When rock-salt MgS is calculated with PET-OMAD-S (machine-learned potential), the ν (Hill average) is 0.197, the longitudinal sound velocity v_l (polycrystalline) is 7.296 km s⁻¹, the polycrystalline transverse sound velocity is 4.482 km s⁻¹ and the θ_D^el is 568.8 K.

In experiments on NbIr3 (Pm-3m), the volume is 14.72 Å³/atom (diffraction). We ran DFT-PBEsol on NbIr3 (Pm-3m) and found that its V/N is 14.6 Å^3/atom.

We ran DFT-r2SCAN on B2 TaMo and found that its mean density of states in a window of roughly ±0.2 eV centred on E_F is 0.615 states/eV per atom, its average band velocity magnitude at E_F is 7.638 10⁵ m/s, its direction-averaged Drude plasma frequency is 8.023 eV and its ρ_0λ averaged over transport directions is 6.952 10⁻¹⁶ Ω m².

We ran HSE06@PBE on InAlPAs (Pmm2) (-0.5% biaxial strain in the (001) plane) and found that its calculated band gap is 1.74 eV.

We ran DFT (LDA) on B2AsSb (P-4m2) (-2.25% biaxial strain in the (001) plane) and found that its strain energy E_s is 13.92 meV/atom and its ⟨σ_∥⟩ (tension positive) is -6.539 GPa.

Experimentally, TaC (Fm-3m) at ambient pressure has a Debye temperature of 489 K (calorimetric, computed per mole of metal atoms only, low-temperature specific heat). We ran PET-OMAD-S (machine-learned potential) on rock-salt TaC (Fm-3m) (at p = 5 GPa) and found that its longitudinal sound velocity v_l (polycrystalline) is 6.041 km s⁻¹, its polycrystalline transverse sound velocity is 3.295 km s⁻¹ and its θ_D^el is 495.5 K.

As measured, ZnSe (F-43m) has a band gap of 2.7 eV (p-type). When cubic ZnSe is calculated with DFT-PBEsol, the calculated band gap is 1.23 eV.

When body-centered tetragonal In ((001) biaxial strain, ε = +1%) is calculated with AM05, the ab-plane ρ × λ is 7.016 10⁻¹⁶ Ω m², the c-axis resistivity scaling figure of merit (ρ_0λ) is 7.505 10⁻¹⁶ Ω m², the strain energy E_s is 0.687 meV/atom and the ⟨σ_∥⟩ (tension positive) is 0.434 GPa.

We ran DFT-PBEsol on HfZr2NbN4 (P-6m2) and found that its electron-phonon resistivity at 300 K is 34.9 μΩ-cm.

We ran AM05 on LiPN2 (I-42d) (+2% uniaxial strain along [100], other dimensions held) and found that its strain energy E_s is 2.755 meV/atom and its uniaxial stress (tension positive) is 5.158 GPa.

We ran PBE+SOC on HgF2 (Fm-3m) and found that its electron effective mass is 0.27 m₀.

When cubic Be2C (Fm-3m) ((001) biaxial strain, ε = +0.8%) is calculated with GW (G0W0 from PBE), the calculated band gap is 1.84 eV.

Measurements on Al0.5In0.5N (alloy, wurtzite, P63mc) find an optical gap of 2.56 eV (film, sputtered on sapphire, degenerate n-type 10^20-10^21 cm-3, Burstein-Moss shifted). We ran HSE06@PBE on trigonal InAlN2 (P3m1) and found that its calculated band gap is 2.05 eV.

We ran PET-OMAD-S (machine-learned potential) on Na2Te (Fm-3m) (at 6 GPa) and found that its Tr(κ_L)/3 at 300 K is 7.401 W/(m K) and its mean κ_lat of the monoisotopic crystal at T = 300 K is 7.579 W/(m K).

As measured, unstrained Ti2AlC (MAX phase, P63/mmc) has a band gap of 0 eV (a metal, no gap). When Ti2AlC MAX phase (P63/mmc) (+1% biaxial strain in the (0001) plane) is calculated with vdW-DF, the calculated band gap is 0.00 eV.

We ran DFT-PBEsol on tetragonal RuIrCuAl (P4mm) and found that its ρ_0λ averaged over transport directions is 9.513 10⁻¹⁶ Ω m², its ab-plane ρ × λ is 7.458 10⁻¹⁶ Ω m², its c-axis resistivity scaling figure of merit (ρ_0λ) is 21.20 10⁻¹⁶ Ω m², its ν (Hill average) is 0.311, its longitudinal sound velocity v_l (polycrystalline) is 5.467 km s⁻¹ and its polycrystalline transverse sound velocity is 2.861 km s⁻¹.

Experimentally, CdS (P63mc) at ambient pressure has an electron mass of 0.2 m_e (300 K). We ran DFT-PBEsol on wurtzite CdS (P63mc) (at p = 3 GPa) and found that its electron effective mass is 0.12 m₀.

Measurements on unstrained MgAl2C2 (P-3m1) find a volume of 11.49 Å³/atom (298 K, diffraction). We ran DFT-PBEsol on T2-MgAl2C2 (P-3m1) ((11-20) biaxial strain, ε = +0.8%) and found that its V/N is 11.5 Å^3/atom.

In the lab, W (Im-3m) shows a Poisson's ratio of 0.28 (wire), a longitudinal speed of sound of 5410 m/s, a transverse speed of sound of 2887 m/s, or 2.887 km/s (293 K) and a Debye temperature of 384 K (from elastic constants, T to 0 K). We ran PET-OMAD-S (machine-learned potential) on bcc W and found that its ν (Hill average) is 0.322, its longitudinal sound velocity v_l (polycrystalline) is 4.829 km s⁻¹, its polycrystalline transverse sound velocity is 2.473 km s⁻¹ and its θ_D^el is 329.4 K.

When tetragonal ZrS (P4/nmm) (under +4.5% shear between [100] and [001]) is calculated with DFT-PBEsol (remark: doubtful), the average band velocity magnitude at E_F is 5.088 10⁵ m/s.

When tetragonal WMoCuAl5 (P4/mmm) is calculated with EAM (force field), the B_0 is 97 GPa.

We ran DFT-PBEsol on cubic AuCu2 (Fd-3m) and found that its V/N is 13.2 Å^3/atom.

When tetragonal Ta2Mo2CN (I-4m2) is calculated with DFT-r2SCAN, the V/N is 12.8 Å^3/atom.

When cubic WSi (Pm-3m) is calculated with DFT-r2SCAN, the V/N is 14.0 Å^3/atom.